1. ordered Ge0.5Si0.5O2 (P63): SevenNet-0 (machine-learned potential) formation enthalpy -2.22 eV per atom
2. LaCu2InO4 (C2/m), -1% biaxial strain in the (001) plane: SevenNet-0 (machine-learned potential) cell volume per atom 16.2 Å³/atom
3. CaTe (calcium telluride) (P63/mmc): DFT (PBEsol) (remark: without LO-TO splitting) highest phonon wavenumber at q = 0 (without LO–TO splitting) 251 cm^-1
4. MoReS2Se2 (P-6m2): PBE+D3(BJ)+SOC cell volume per atom 18.0 Å³/atom
5. PbLi2Sn (Fm-3m), +3% shear strain between [110] and [001]: DFT (PBE) average nearest-neighbor distance 2.994 Å, min. Li–1NN distance 2.991 Å, distance from Li to its farthest first-shell neighbor 3.090 Å
6. Fe6PtNi (P4/mmm): DFT-LDA electronic density of states near the Fermi level (within about 0.2 eV) 1.027 states/eV per atom, DOS spin polarization near EF -55.79 %, largest on-site spin moment 2.653 μ_B
7. ordered Mg0.5Cd0.5SnO3 (R3), +1.5% biaxial strain in the (10-10) plane: PBEsol+D3 direction-averaged hole mass mh (harmonic mean) 2.165 m_0
8. ScAl2N3 (Cm): DFT (PBEsol) mean distance between the scandium site and the 4 closest atoms 2.080 Å
9. PdPtNi2 (P2/m): SevenNet-0 (machine-learned potential) bulk modulus K 200 GPa
10. Al2O3 (alumina) (R3m), +2.4% uniaxial strain along [0001], other dimensions held: GLLB-SC direction-averaged hole mass mh (harmonic mean) 0.914 m_0
11. B1 sodium chloride, -1.5% uniaxial strain along [111]: DFT (PBEsol) strain energy 0.687 meV/atom, uniaxial stress (+ tensile, − compressive) -0.457 GPa
12. ordered Sn0.25Ge0.25Si0.5O2 (Imm2): DFT (PBEsol) cell volume per atom 9.3 Å³/atom
13. CaMn4O8 (R-3m), +1% biaxial strain in the (0001) plane, other dimensions held: DFT (PBEsol) magnetization M 0.77 μB per atom
14. GaAl6SbAs6 (Imm2): PET-OMAD-S+D3(BJ) (machine-learned potential) ΘD (elastic) 336.9 K
15. Au4N3F3 (C2): DFT (PBE) formation enthalpy 0.40 eV per atom
16. Co4NiGe (P-6m2): DFT-LDA electronic density of states near the Fermi level (within about 0.2 eV) 1.394 states/eV per atom, DOS spin polarization near EF -66.52 %, largest on-site spin moment 1.351 μ_B
17. TiCoTe4 (P2/m): DFT (PBEsol) theoretical density 7.120 g/cc, average nearest-neighbor distance 2.597 Å, unit-cell parameter a 6.198 Å, b-axis lattice constant 3.701 Å, cell length c 6.277 Å, interaxial angle β in the conventional cell 91.36 °
18. MgSn2Cd2S5 (Imm2): DFT (PBEsol) distance from S to its farthest first-shell neighbor 2.880 Å
19. LaMnFeGe2 (I-4m2), +4.5% uniaxial strain along [110]: DFT (PBEsol) electronic density of states near the Fermi level (within about 0.2 eV) 1.173 states/eV per atom, DOS spin polarization near EF -20.05 %, largest on-site spin moment 2.807 μ_B
20. CaBiO3 (P21/c): DFT (PBEsol) calculated minimum direct energy gap 1.212 eV
21. GeMoCSn (Pmm2): DFT (PBE) cell volume per atom 20.0 Å³/atom
22. Sr4Nb2O9 (P-3m1): SevenNet-l3i5 (machine-learned potential) (remark: without LO-TO splitting) highest phonon wavenumber at q = 0 (without LO–TO splitting) 825 cm^-1
23. Cd6S2Se3Te (P3m1): MACE-MPA-0 (machine-learned potential) elastic stiffness c44 11.56 GPa, Poisson's ratio (Hill) 0.352, longitudinal sound velocity vl (polycrystalline) 3.373 km/s, transverse elastic wave velocity in the polycrystal 1.610 km/s, ΘD (elastic) 173.6 K
24. wurtzite gallium nitride (P63mc): GW (G₀W₀@PBE) calculated band gap Eg 3.12 eV; vs experiment: band gap 3.5 eV (wurtzite)